DFT results

CaLa2Te4 (I-42d)
functional: DD-RSH-CAM with spin-orbit coupling
calculated band gap: 1.54 eV

Zn4MgTe5 (I-4, tetragonal)
functional: hybrid DFT (HSE06)
calculated band gap: 2.50 eV

Ga4InSb5 (Imm2, orthorhombic)
functional: hybrid DFT (HSE06)
calculated band gap: 0.65 eV

Bi4Ba8O3 (C2, monoclinic)
functional: hybrid DFT (HSE06)
calculated band gap: 0.00 eV

YBi3Se6 (R-3)
functional: r2SCAN+rVV10
calculated band gap: 1.57 eV

Zn4V2O9 (P21)
functional: hybrid DFT (HSE06)
calculated band gap: 3.99 eV

ZrAg2F7 (C2/c, monoclinic)
functional: r2SCAN+rVV10
calculated band gap: 0.33 eV

Ca3Ti2O7 (Cmc21)
functional: DD-r2SCANH
calculated band gap: 4.71 eV
experiment: band gap 3.94 eV (single crystal, 300 K, optical absorption)